First-principles data

Experiment gives Co4N (Pm-3m) an ordered moment of 1.75 μB (film, for Co, 17 K, polarised neutron reflectivity at 0.5 T). gamma′-tetracobalt nitride (at 12 GPa) was studied in r²SCAN, where its density of states within about 0.2 eV of the Fermi level equals 0.988 states/eV per atom, its spin polarisation near the Fermi level equals -79.69 % and its largest spin moment on one atom equals 2.068 μB.

Within MACE-MPA-0 (machine-learned potential), Y₄SeTe₂ (R3̄m) is found to have a volume of 29.0 Å³ per atom.